Simulation summary

[GGA-PBEsol] Fe (space group I4/mmm): cell volume per atom = 10 Å³/atom; vs measured: Fe (Im-3m): volume = 11.78 Å³/atom (diffraction)
[PET-MAD-S 1.6 (machine-learned potential)] AlSc2Y3N6 (space group Cm): cell volume per atom = 13 Å³/atom
[PET-MAD-S 1.6 (machine-learned potential)] Nb5ZrN6 (space group R32): cell volume per atom = 11 Å³/atom
[GGA-PBE] AuCuO2 (space group R-3m): cell volume per atom = 15 Å³/atom
[GFN1-xTB (tight binding)] Al6P2As3Sb (space group Cm), -0.8% axial strain in the [001] direction: cell volume per atom = 22 Å³/atom
[PET-OMat-S (machine-learned potential)] ordered InSb0.5As0.5 (space group I212121): cell volume per atom = 33 Å³/atom
[r²SCAN] NbTi2W3N6 (space group P3m1), at 7.5 GPa: cell volume per atom = 10 Å³/atom
[GGA-PBE] HfZrN2 (space group Pmmn), +2% biaxial strain in the (001) plane: cell volume per atom = 12 Å³/atom
[SevenNet-0 (machine-learned potential)] ordered Ge0.3Si0.7 (space group Cm): cell volume per atom = 21 Å³/atom
[PBE+D3(BJ)] MoVS3Te (space group Pmn21): cell volume per atom = 19 Å³/atom
[PET-OMAD-S (machine-learned potential)] ordered LiTa0.5Nb0.5O3 (space group R-3): cell volume per atom = 11 Å³/atom
[r²SCAN] Al3CoTi2 (space group P4mm): cell volume per atom = 15 Å³/atom
[GFN1-xTB (tight binding)] ordered Ga0.75Al0.25P0.75As0.25 (space group Cm): cell volume per atom = 22 Å³/atom
[DFT-LDA] ordered Si0.3125Ge0.6875 (space group P3m1): cell volume per atom = 21 Å³/atom
[PET-MAD-S 1.6 (machine-learned potential)] WHfSbP (space group Imm2): cell volume per atom = 19 Å³/atom
[rigid-ion Morse (force field)] ilmenite-type MnGeO3, +1% axial strain in the [0001] direction: cell volume per atom = 11 Å³/atom; vs measured: unstrained MnGeO3 (Pbca): volume = 12.20 Å³/atom (diffraction)
[PET-MAD-S 1.6 (machine-learned potential)] B8N7P (space group Cm), +0.8% axial strain in the [100] direction: cell volume per atom = 7 Å³/atom
[GGA-PBE] NdHoFeSi2 (space group C2/m): cell volume per atom = 20 Å³/atom
[PET-OMat-S (machine-learned potential)] In6NBr3 (space group Fm-3m): cell volume per atom = 36 Å³/atom
[GGA-PBE] ordered In0.8Ga0.2P0.4As0.6 (space group Imm2), (100)-plane biaxial strain: +2%: cell volume per atom = 28 Å³/atom
[PET-OMAD-S (machine-learned potential)] Ni3La7 (space group P63mc): cell volume per atom = 26 Å³/atom; vs measured: volume = 28.83 Å³/atom (diffraction)
[MACE-MPA-0 (machine-learned potential)] Cs2LiInI6 (space group P4/mmm): cell volume per atom = 46 Å³/atom
[rigid-ion Morse (force field)] ordered Mg0.5Zn0.5Si2O5 (space group Amm2) (remark: doubtful: it relaxed to a cell whose proportions differ from the given one's by over 8%): cell volume per atom = 10 Å³/atom
[GGA-PBEsol] SnMg6S4Te3 (space group Immm): cell volume per atom = 22 Å³/atom
[CHGNet 0.3.0 (machine-learned potential)] tetragonal WO3 (space group P4/ncc) (remark: doubtful): cell volume per atom = 14 Å³/atom; vs measured: volume = 13.74 Å³/atom (diffraction)
[PET-OMAD-S (machine-learned potential)] WN (space group P63mc), input structure in space group P63mc: cell volume per atom = 10 Å³/atom; vs measured: WN (P-6m2): volume = 10.23 Å³/atom (diffraction)
[PW91] rock-salt KCl (space group Fm-3m), at 4 GPa: cell volume per atom = 27 Å³/atom; vs measured: KCl (Fm-3m) at ambient pressure: volume = 31.08 Å³/atom (298 K, diffraction)
[GGA-PBEsol] HfEuP2 (space group R-3m), under 1.5 GPa pressure: cell volume per atom = 20 Å³/atom
[MACE-MPA-0 (machine-learned potential)] HgAgNaO2 (space group I4mm), under 5 GPa pressure: cell volume per atom = 15 Å³/atom
[GGA-PBE] ordered PtGe0.25Si0.75 (space group Pm), (100)-plane biaxial strain: +1.2%: cell volume per atom = 16 Å³/atom
[GGA-PBE] MoCrN2 (space group P-3m1), under 2 GPa pressure (remark: doubtful): cell volume per atom = 9 Å³/atom
[GGA-PBEsol] Mo2TaCN2 (space group P-6m2): cell volume per atom = 10 Å³/atom